DFT results

Ge2Al2Te5 (space group P-3m1), -1.2% biaxial strain in the (0001) plane; rev-vdW-DF2 (remark: doubtful); density of states within about 0.2 eV of the Fermi energy 0.128 states/eV per atom
LaPd2Ga3 (space group No. 191), +2.4% biaxial strain parallel to (10-10); DFT-r2SCAN; c 4.408 angstrom; D_calc 8.230 g/cm3; average nearest-neighbor distance ⟨d_NN⟩ 2.755 angstrom; minimum first-shell distance around Pd 2.687 angstrom; first-shell Pd bond distance (max.) 2.718 angstrom; out-of-plane strain normal to (10-10) -1.857 % [measured: unstrained LaPd2Ga3 (P6/mmm): a = 5.444, c = 4.276 Å (diffraction)]
MoWTe4, ultrathin sheet, both in-plane lattice constants changed by +1.5%; DFT-PBE; electron affinity 3.70 eV
diamond cubic elemental silicon; DFT-PBE; average volume per atom 20.4 Å³/atom [measured: volume 20.02 Å³/atom (diffraction)]